First-principles data

Nb₂ZrHfN₄ (space group Pmm2), 1/1 SL by DFT (PBE) => density of states within about 0.4 eV of the Fermi level 0.374 states/eV per atom
In2Ga2P2SbAs (space group P3m1), 1 + 1 superlattice by revPBE => calculated band gap 0.00 eV
TiNbCu2Al4 (space group P-4m2) by WC => calculated band gap 0.00 eV
Sb₂SeTe₂, free-standing 2D crystal, two monolayers stacked with a 180° twist, selenium above antimony by PET-OMat-S+D3(BJ) (machine-learned potential) => binding energy of the two layers 0.385 J/m²
Zr₄H₇O (space group P4̄3m) by SevenNet-l3i5 (machine-learned potential) => energy of formation -0.76 eV/atom
γ-titanium monoaluminide (space group P4/mmm), 1/1 SL by DFT (PBEsol) => volume 15.8 Å³/atom
ordered In₀.₅Ga₀.₅Te, free-standing 2D crystal by MS2 (remark: doubtful) => ionization energy 5.56 eV
CuPt-ordered GaP₀.₅As₀.₅ (space group R3m) by DFT-LDA => calculated band gap 0.86 eV; vs experiment: GaP0.5As0.5 (alloy, F-43m): band gap = 2.0 eV (300 K)
SnSiCS, sheet, two layers, turned 180°, Sn over Sn by DFT (PBEsol) (remark: doubtful) => electron affinity 3.77 eV
GeSSe, sheet, two layers, turned 180°, Se over Se by PBE+D3(BJ) (remark: doubtful: the gap is so narrow that the bands may be crossed or inverted) => calculated band gap 0.02 eV
ordered Al₀.₅Ga₀.₅As (space group P3m1), 1/1 SL by GFN1-xTB (tight binding) => shear modulus (Hill average) 29.41 GPa, Young's modulus (Hill average) 76.10 GPa
SnIn₃PdCuAu₂ (space group Pm), 2/2 SL by DFT (PBE) => energy of formation -0.21 eV/atom
potassium metaniobate (space group P4mm) by BLYP (remark: doubtful) => hole mass (harmonic mean over directions) 1.605 m_e
GaInPAs (space group Pmm2), 1/1 SL by DFT (PBEsol) => elastic Debye temperature 309.4 K
Nb₂CN (space group R3̄m) by SCAN => density of states within about 0.4 eV of the Fermi level 0.438 states/eV per atom
ordered Si₀.₃₇₅Ge₀.₃₇₅Sn₀.₂₅ (space group Pm), 1/1 SL by r2SCAN meta-GGA => density 4.558 g/cm³, mean distance to the nearest neighbour 2.455 Å, lattice constant a 6.786 Å, lattice constant b 4.089 Å, lattice constant c 7.085 Å, β of the conventional cell 90.00 °
BiSbSeTe2, sheet, two layers, turned 180°, Te over Sb by HSE06 hybrid DFT => calculated smallest direct gap 0.820 eV
ordered Zr₀.₅Ti₀.₅Si (space group Pmn2₁) by DFT (PBE) => density of states within about 0.4 eV of the Fermi level 0.384 states/eV per atom
SnAlNi₂Cu₃Ag (space group Pmm2), 1/1 SL by SevenNet-l3i5 (machine-learned potential) => volume 13.8 Å³/atom
TaNb5C3N3 (space group P-62m), 2 + 2 superlattice by r2SCAN meta-GGA => volume 10.9 Å³/atom
aluminium antimonide by PBE+D3(BJ) => bulk modulus 55 GPa; vs experiment: bulk modulus = 58 GPa (zincblende)
ordered Sn₀.₂₅Si₀.₂₅Ge₀.₅ (space group P4̄m2) by DFT (PBE) => density of states within about 0.4 eV of the Fermi level 0.061 states/eV per atom
WSSe, sheet, two layers, parallel, Se over S by r2SCAN+rVV10 (remark: doubtful) => ionization energy 5.99 eV
GaAlB₄N₆ (space group Pm), 2/2 SL by MACE-MPA-0 (machine-learned potential) => energy of formation -0.80 eV/atom